First-principles data

At the r2SCAN meta-GGA level, an O dopant on a F site (site 3 of 3) in SrCrF5 (space group C2/c) (1 of 20 replaced) shows a lattice constant a of 9.277 Å, a lattice constant b of 6.706 Å, a lattice constant c of 7.718 Å, a mean distance from the doped site to its nearest neighbour of 1.649 Å and a change in volume per atom of -0.397 %.

According to DFT (PBEsol), the (010) face of NbCoAs (space group Pnma) (film thickness 5.6 Å) has a density of states within about 0.2 eV of the Fermi level of 1.003 states/eV per atom.

At the HSEsol level, the (010) face of ZnTe (space group Pmmn) (film thickness 19.8 Å) shows a calculated band gap of 2.16 eV. As measured, bulk ZnTe (F-43m) has a band gap of 2.26 eV.

According to r2SCAN meta-GGA, a neutral S self-interstitial in Cu2CdGeS2Te2 (space group Fmm2) (relative to the pure elements, supercell of 32 atoms) has a defect formation energy of 1.24 eV.

At the DFT-LDA level, an atomically thin sheet of ZrSnTe4 (space group Cmc2_1) (1L nanosheet) shows an ionization potential of 4.79 eV.

At the HSE06 hybrid DFT level, FePdNi (space group P-6m2) shows a net moment of 1.52 μB per atom.

According to DFT (PBEsol), the (110) surface of LaYRhCu (space group F-43m) (12.3 Å film) has a surface energy of 0.97 J/m².

At the HISS level, the (100) face of K2PtH4 (space group P4_2/mnm) (film thickness 5.6 Å) shows an ionization potential of 5.82 eV.

According to r2SCAN meta-GGA, the (110) surface of Cs2NaTiBr6 (space group Fm-3m) (7.7 Å film) has a largest spin moment on one atom of 0.902 μB.

According to r2SCAN meta-GGA, the (10-10) face of Y2RhGa3 (space group P6_3/mmc) (film thickness 4.7 Å) has a surface energy of 1.18 J/m².

According to HSE06 hybrid DFT, Cu substituting for Pb (3-fold site) in Pb3O4 (space group P42/mbc) (1 in 12) has a lattice constant c of 6.702 Å, a mean distance from the doped site to its 3 nearest neighbours of 1.909 Å and a change in volume per atom of -3.326 %.

At the DFT (PBEsol) level, Ge substituting for P in KAu2PSe4 (space group I222) (1 in 4) shows a substitution energy of -0.38 eV.